DFT results

compound & symmetry & case & functional & remark & result & measured \\
\hline
ScTaO4 & P-1 & (010) surface, 15.3 Å film & revTPSS & - & electron affinity (EA) 0.98 eV & - \\
In4Ga2P3Sb2As & Cm, No. 8 & - & MACE-MPA-0 (machine-learned potential) & - & V/N 27.9 A^3/atom & - \\
lautite (CuAsS) & - & neutral sulfur interstitial, 24-atom cell, from the pure elements & PBEsol & - & E_f 1.24 eV & - \\
Sn2Si6C7Ge & P3m1, No. 156 & - & PBE & - & lattice parameter a 3.287 angstrom; c-axis length 22.26 angstrom & - \\
tungsten ruthenium oxide WRuO4 & Cmmm, No. 65 & - & AM05 & - & electronic DOS in a window of about ±0.2 eV centered on the Fermi energy 0.481 states/eV per atom & - \\
WGeSi & Amm2 & neutral W-on-Ge antisite (next to 2 Ge, 3 Si and 5 W), 24-atom cell & PBE & - & electronic DOS in a window of about ±0.4 eV centered on the Fermi energy 0.308 states/eV per atom & - \\
fcc Sn & - & - & r2SCAN & - & electronic DOS in a window of about ±0.2 eV centered on the Fermi energy 0.507 states/eV per atom; mean magnitude of the group velocity on the Fermi surface 15.74 10⁵ m/s & - \\
ordered In0.75Ga0.25Sb & P-43m, No. 215 & - & PBEsol & - & bulk elastic modulus 46 GPa & - \\
ordered Al0.75In0.25As0.5Sb0.5 & Fmm2, No. 42 & - & PET-OMAD-S+D3(BJ) (machine-learned potential) & - & V/N 26.3 A^3/atom & - \\
hafnium niobium vanadium carbide HfNb2VC4 & R3m, No. 160 & - & r2SCAN & - & electronic DOS in a window of about ±0.2 eV centered on the Fermi energy 0.398 states/eV per atom & - \\
titanium palladium silicide TiPdSi & F-43m, No. 216 & (110) facet, 8.2 Å film & HSE03 & doubtful: the step to a band edge, which was taken from another method's bands, may not hold here & computed lowest direct bandgap 0.320 eV & - \\
ordered Sn0.5Si0.25Ge0.25O2 & Pm, No. 6 & - & r2SCAN & doubtful: it includes the strain energy of another functional's geometry & energy of mixing ΔE_mix (reference states: SnSiO4 and SnGeO4, both in space group Pmn21) 3.055 meV/atom & - \\
calcium tin oxide Ca2SnO4 & Pbam, No. 55 & - & r²SCAN+rVV10 & - & G_VRH 72.64 GPa; VRH-averaged elastic modulus E 185.0 GPa; ν_VRH 0.273; polycrystalline longitudinal elastic wave velocity v_l 6.940 km/s; v_t (polycrystal) 3.876 km/s; θ_D from the mean sound velocity 547.8 K & - \\
ordered KTa0.5Nb0.5O3 & Pm, No. 6 & hafnium substituting for niobium, 1 in 4 & PBEsol & doubtful & total spin moment per cell 0.385 μB; largest local spin magnetic moment μ_spin 0.033 μB & - \\
willemite-II Si3N4 & - & oxygen substituting for nitrogen, 1 in 16 & PBE & doubtful & total spin moment per cell 0.340 μB; largest local spin magnetic moment μ_spin 0.019 μB & - \\
terbium vanadium oxide TbVO4 & I41/amd, No. 141 & - & PBEsol & - & V/N 13.3 A^3/atom & volume 13.58 Å³/atom (diffraction) \\